Simulation summary

Al₂AsP (P3m1), neutral point defect As_{Al} (next to 1 As and 3 P), 32-atom cell, from the pure elements by SevenNet-l3i5 (machine-learned potential) → E_f 1.80 eV
Al₂AsIn₂P₂Sb (Pm) by GGA-PBEsol → mass density 4.408 g/cm3, average nearest-neighbor distance 2.479 Å, unit cell dimension a 7.204 Å, lattice parameter b 4.169 Å, cell length c 7.218 Å, ∠(a, c) of the conventional cell 109.6 °
1T-HfS2 (P-3m1), sheet, 2 layers by r2SCAN+rVV10 → ionization energy 6.66 eV
Mo3SSe3Te2 (Cm) by PBE+D3(BJ) → computed band-gap energy 0.74 eV
wurtzite GaN (P6₃mc), (10-10)-oriented surface, 5.5 Å film by PBE0@PBE → conduction band minimum below the vacuum level 3.15 eV; vs measured: electron affinity = 4.06 eV ((10-10) face, scanning tunnelling spectroscopy in vacuum)
HfO₆RuSr₂ (I4/m), (1 0 0)-oriented surface, 5.7 Å film by GGA-PBE (remark: doubtful: differences from other cells or methods may come from unequal k-meshes, smearings or other settings) → largest single-site spin moment (m_max) 0.883 μB
NaCl-type HNa, (1 1 0)-oriented surface, 6.8 Å film by GGA-PBEsol → conduction band minimum below the vacuum level 1.35 eV
Ti2Co3Al3 (R3m) by PET-OMat-S (machine-learned potential) → stiffness matrix element C11 150.0 GPa, stiffness matrix element C12 76.52 GPa, stiffness matrix element C13 90.74 GPa, stiffness matrix element C33 201.5 GPa, stiffness matrix element C44 15.34 GPa